Simulation summary

Q: What does MACE-MPA-0 (machine-learned potential) give for O9Sr3Ti2Zr (space group P4/mmm, tetragonal)?
A: The E_f is -3.29 eV per atom.

Q: What does RPBE give for CNTiW (space group R3m, rhombohedral)?
A: The E_f is -0.59 eV per atom.

Task: estimate the PBE+D3(BJ) result for AsGaIn2P2 (space group P3m1, trigonal).
Answer: E_f -0.23 eV per atom

Task: estimate the r2SCAN result for Se4SnTi (space group P-3m1, trigonal) (remark: doubtful: it includes the strain energy of another functional's geometry).
Answer: E_f -0.83 eV per atom

Task: estimate the PBEsol result for Mo4SSeTe6 (space group P3m1) (remark: doubtful: it includes the strain energy of another functional's geometry).
Answer: E_f -0.32 eV per atom

Q: What does PBEsol give for AgAu4In2Sn (space group Pmm2, orthorhombic)?
A: The E_f is -0.15 eV per atom.

Task: estimate the PBE result for O4Sb4SeTe (space group C2/m, monoclinic).
Answer: E_f -0.83 eV per atom

Q: What does LAK give for AsNb3P2 (space group Cm, monoclinic) (Cm ordered phase, 50% dissimilar pairs) (remark: doubtful: it includes the strain energy of another functional's geometry)?
A: The E_f is -0.91 eV per atom.

Q: What does LDA give for ordered Hf0.25Zr0.25Ti0.5Ge0.5Si1.5 (space group C2, monoclinic) (remark: doubtful: it includes the strain energy of another functional's geometry)?
A: The E_f is -0.59 eV per atom.

Q: What does PBE give for Cd2SeTe (space group P-4m2)?
A: The E_f is -0.52 eV per atom.

Task: estimate the r2SCAN result for AgCo (space group P63/mmc, hexagonal).
Answer: E_f 0.41 eV per atom

Q: What does PET-MAD-S 1.6 (machine-learned potential) give for MoSi6TiZr (space group P2, monoclinic)?
A: The E_f is -0.45 eV per atom.

Task: estimate the RPBE result for B2 GaIr.
Answer: E_f -0.36 eV per atom
Experimentally, it has a formation enthalpy of -86.6 kJ/mol (give or take 0.019, by direct synthesis calorimetry).

Task: estimate the PBE+U result for AlGd2Ru (space group P63cm, hexagonal).
Answer: E_f -0.36 eV per atom

Q: What does vdW-DF-cx give for Br2InP2V (space group P-6m2, hexagonal)?
A: The E_f is -0.50 eV per atom.

Task: estimate the BLYP result for HfO8V3 (space group Immm, orthorhombic) (remark: doubtful: it includes the strain energy of another functional's geometry).
Answer: E_f -2.74 eV per atom